First-principles data

Formula, Symmetry, Case, Functional, Remark, Result, expt.
FrGeCl3, "Pm-3m, #221", -, HSE06, -, calculated VBM–CBM gap 1.4 eV, -
CaMgPd, "Pnma, #62", (100) surface plane, r2SCAN, -, E_vac − EF 2.7 eV, -
AgCd2AlO4, "I-4, #82", -, HSE06, -, calculated minimum direct band gap 1.59 eV; calculated band gap in the presence of spin-orbit coupling 1.36 eV, -
Ge11Se20F4, P-4, -, "G0W0 from r²SCAN, before the exciton", -, "calculated QP gap Eg (G₀W₀, no e–h interaction) 2.93 eV", -
Cs3YF6, "Ia-3, #206", -, "r²SCAN+rVV10, harmonic", -, "r2SCAN frequency of the lowest optical mode at Γ (negative values denote imaginary frequencies) 26 cm-1; largest vibrational wavenumber at the Brillouin-zone centre (r2SCAN, LO shift omitted) 446 cm-1; lowest phonon frequency at cell-doubling wave vectors from r2SCAN (negative values denote imaginary modes) 25 cm-1; frequency of the most unstable phonon mode from r2SCAN (negative, or 0 if all modes are stable) 0 cm-1; highest lattice vibrational frequency from the r2SCAN meta-GGA 447 cm-1; average phonon frequency (r2SCAN) 171 cm-1", -
Li4Hg2Al2SiS9, "C2, #5", (100) surface plane, r2SCAN, -, surface formation energy 0.5 J m-2, -
Co2Be3Si, "P4mm, #99", -, r2SCAN, -, E_f -0.2 eV per atom, -
NaCa2MgCo3Si3, P4/nmm, -, r²SCAN+rVV10, -, mass density 3.46 g/cm^3; energy relative to competing phases 32 meV atom⁻¹; atomization energy per atom 4.08 eV per atom; total density of states (TDOS) at EF 0.42 per eV per atom, -
Pt3BiSb2, "Cmcm, #63", -, PBEsol, -, B0 134 GPa, -
Ba16Hf8S35, "C2, #5", -, HSE06, -, calculated VBM–CBM gap 1.0 eV, -
WIr4Bi, I4/mmm, -, r2SCAN, -, E_f -0.2 eV per atom, -
HgPb3, "Pm-3m, #221", -, r2SCAN, -, mass density 11.61 g/cm^3; energy relative to competing phases 22 meV atom⁻¹; atomization energy per atom 2.21 eV per atom; total density of states (TDOS) at EF 0.46 per eV per atom, -
GdFeO3, Pnma, (100) surface, r2SCAN, -, NH3 adsorption energy with the functional used in this calculation -1.06 eV, -
BiW2Se4Br3, "P312, #149", -, r2SCAN, -, calculated VBM–CBM gap 1.5 eV, -
BaHgO2, "P6_322, #182", -, HSE06, -, calculated VBM–CBM gap 3.8 eV, -
Mn2SnO6, P42/mnm, -, r2SCAN, -, mass density 5.91 g/cm^3; energy relative to competing phases 54 meV atom⁻¹; atomization energy per atom 4.88 eV per atom, -
Cd2SnO4, Pbam, -, r2SCAN, -, E_f -1.5 eV per atom, -
LiAs3O8, "C2/c, #15", vacant Li site (Va_Li), "the study of a defect (r²SCAN+rVV10, against HSE06's band edges, with one trapped carrier's self-interaction removed)", -, "defect formation energy for a midgap Fermi level, minimized over the allowed atomic chemical potentials 1.82 eV", -
CsSc13Ti6S32, "P2/m, #10", -, r²SCAN+rVV10, -, magnetic moment per atom 0.0 μB/atom, -
Na2GaAlO4, "I-4, #82", (101) surface plane, r2SCAN, -, surface formation energy 1.3 J m-2, -
TiMoBC, Cmcm, -, r2SCAN, -, average volume per atom 10 Å3/atom, -
Ge15P8Te3Se, Pm-3n, -, r²SCAN+rVV10, -, average volume per atom 20 Å3/atom, -
Bi2MoO6, Aea2, -, HSE06, -, calculated VBM–CBM gap 3.5 eV, "Bi2MoO6 (orthorhombic Aurivillius (gamma), Pca21): band gap = 2.48 eV (powder, UV-vis diffuse reflectance)"
RuIr2B2, "P6_3/mmc, #194", (10-11) surface plane, r2SCAN, -, surface formation energy 2.2 J m-2, -
Zr4Pt2C3, P-3m1, -, r2SCAN, -, E_f -0.9 eV per atom, -
NaTi3N4, R-3m, -, r2SCAN, -, average volume per atom 10 Å3/atom, -
Rb4La4Ta6ReSbO28, "Cm, #8", (001) surface plane, r2SCAN, -, surface formation energy 0.3 J m-2, -
Gd16NbSi7O40, "P1, #1", -, r2SCAN, the magnetic order is undecided, magnetic moment per atom 0.0 μB/atom, -
CaAs2O6, "C2/c, #15", -, r2SCAN, -, mass density 3.28 g/cm^3; energy relative to competing phases 94 meV atom⁻¹; atomization energy per atom 4.60 eV per atom, -
LuCdAsSe, "Pnma, #62", (100) surface plane, r²SCAN+rVV10, -, valence band maximum below the vacuum level 5.5 eV, -
LiZr2O2, "R-3m, #166", (0001) surface plane, r2SCAN, -, E_vac − EF 1.3 eV, -
Ta7PdTe, "P4/nmm, #129", -, rev-vdW-DF2, -, magnetic moment per atom 0.0 μB/atom, -